Computed values

Crystal; Symmetry; System; Method; Remark; Result; experimental value
LiAg₂TaSe₄ (lithium silver tantalum selenide); I4̄, no. 82; uniaxially strained by -4.5% along [100], zero transverse strain; hybrid DFT (HSE06); doubtful; CBM effective mass 0.72 m0; -
VNi2Al; P4/mmm; -2% biaxial strain in the (001) plane; DFT (PBEsol); -; calculated Eg 0.00 eV; unstrained VNi2Al (Heusler, Fm-3m): band gap = 0 eV (a metal, no gap)
B1 TaC; -; -; DFT (PBEsol); -; mean atomic volume 11.0 Å3/atom; volume = 11.04 Å³/atom (diffraction)
NbCoSe2; P-4m2; +1.2% biaxial strain in the (001) plane; HSEsol; -; calculated Eg 0.00 eV; -
Ta₂Al₃ intermetallic; C2/m, no. 12; -; BEEF-vdW; -; DOS near EF (about ±0.2 eV) 0.441 states/eV per atom; -
Ti5Nb4Al; P4/mmm; -; PET-OMAD-S (machine-learned potential); -; mean atomic volume 16.7 Å3/atom; -
Mn₄SnC₂As; P6̄m2, no. 187; -; DFT (r2SCAN); "not the ground state; doubtful"; local orbital moment on the most magnetic species 0.011 μ_B; -
TiSiC2; P63mc; -; DFT (PBEsol); -; "ρ 3.583 g/cc; mean nearest-neighbor separation 1.929 Å; cell length a 3.170 Å; c 10.65 Å; average of the 4 shortest interatomic distances from the Ti site 2.010 Å"; -
CsRb₂I₃Br₆; C2/m, no. 12; -; DFT (r2SCAN); doubtful; orientationally averaged effective hole mass (harmonic average) 1.382 m0; -
Sr₂AlNbO₆ (strontium aluminum niobium oxide); Fm3̄m, no. 225; biaxially strained by +2.25% in the (111) plane, cell otherwise fixed; hybrid DFT (HSE06); -; calculated Eg 4.43 eV; -
ZnWSe₄ (zinc tungsten selenide); Cc, no. 9; -; hybrid DFT (HSE06); -; calculated Eg 0.56 eV; -
CsCrTe₂ (cesium chromium telluride); R3m, no. 160; +1% equibiaxial strain in (0001); AK13; -; "orientationally averaged effective hole mass (harmonic average) 1.027 m0; largest atomic spin magnetic moment 3.523 μ_B; magnetocrystalline anisotropy energy (positive for an easy axis) -0.149 meV per atom; Ku -0.759 MJ/m³; local orbital moment on the most magnetic species 0.020 μ_B"; -
Mg2SiGeP2As2; P1; P1 order with 50% unlike pairs; M05-2X; -; calculated Eg 3.85 eV; -
Ag₇Zr₆F₃₁ (silver zirconium fluoride); R3̄, no. 148; under uniaxial strain of -1% in the [112̄0] direction; r2SCAN+rVV10+SOC; -; calculated minimum vertical band gap 3.122 eV; -
La₆LuSe₈ (lanthanum lutetium selenide); Fm3̄m, no. 225; -; DFT (r2SCAN); -; lowest zone-center optical phonon frequency (negative if imaginary) 65.96 1/cm; -
AgSc₂AlO₅ (silver scandium aluminum oxide); P3m1, no. 156; -; B3LYP; -; calculated Eg 1.92 eV; -